First-principles data

- orthorhombic LaPO4 (space group Cmcm): PBE (remark: doubtful: it includes the strain energy of another functional's geometry) formation energy from the elements -2.55 eV atom⁻¹ [observed: LaPO4 (P21/c): formation enthalpy = -1994 kJ/mol (powder, 298 K, oxide melt solution calorimetry)]
- fct FePt: PBEsol formation energy from the elements -0.21 eV atom⁻¹ [observed: formation enthalpy = -45.9 kJ/mol, or -0.238 eV per atom (give or take 0.02)]
- Si3Ge2Sn (space group P3m1): PBE formation energy from the elements 0.10 eV atom⁻¹
- hexagonal Cr3Mn3Ge2 (space group P-6m2): PBE formation energy from the elements -0.02 eV atom⁻¹
- SrGeSe3 (space group R32): PBEsol (remark: doubtful: it includes the strain energy of another functional's geometry) formation energy from the elements -0.67 eV atom⁻¹
- trigonal Ga2NSb (space group P3m1): PBE formation energy from the elements 0.20 eV atom⁻¹
- tetragonal CuAlTe2 (space group I-42d): PBE+D3(BJ) formation energy from the elements -0.25 eV atom⁻¹
- Mn2AsCl (space group P4mm): MACE-MPA-0 (machine-learned potential) (remark: doubtful: it includes the strain energy of another functional's geometry) formation energy from the elements -0.07 eV atom⁻¹
- Ta3NbC4 (space group Cmmm): PBE formation energy from the elements -0.64 eV atom⁻¹
- trigonal CdMg3S4 (space group P3m1): PBE formation energy from the elements -1.22 eV atom⁻¹
- orthorhombic NbW2MoTe8 (space group Pmm2): TPSS (remark: doubtful: it includes the strain energy of another functional's geometry) formation energy from the elements -0.19 eV atom⁻¹
- rhombohedral Cs2SBr3I3 (space group R3m): LAK (remark: doubtful: it includes the strain energy of another functional's geometry) formation energy from the elements -0.97 eV atom⁻¹
- Mg2CdSn5O8 (space group Pm): PBE+D3(BJ) formation energy from the elements -1.54 eV atom⁻¹
- rhombohedral Li2TaVO6 (space group R3): revPBE formation energy from the elements -2.29 eV atom⁻¹
- NbWGeSi3 (space group Amm2): PBEsol formation energy from the elements -0.42 eV atom⁻¹
- Ba3Zr2O7 (space group I4/mmm): PBEsol (remark: doubtful: it includes the strain energy of another functional's geometry) formation energy from the elements -3.27 eV atom⁻¹